Computed values

HfSn₃S₆Se₂ in P3m1 was studied in PET-OMAD-S+D3(BJ) (machine-learned potential) (remark: without LO-TO splitting), where its highest zone-center phonon frequency equals 346 cm⁻¹.
orthorhombic SiSe2 in Ibam (+3% biaxial strain in the (001) plane) was studied in rev-vdW-DF2 (remark: without LO-TO splitting), where its highest zone-center phonon frequency equals 486 cm⁻¹. In experiments on unstrained SiSe2 (bulk chain structure of edge-sharing tetrahedra, Ibam), the highest zone-centre phonon is 515 cm⁻¹ (Raman).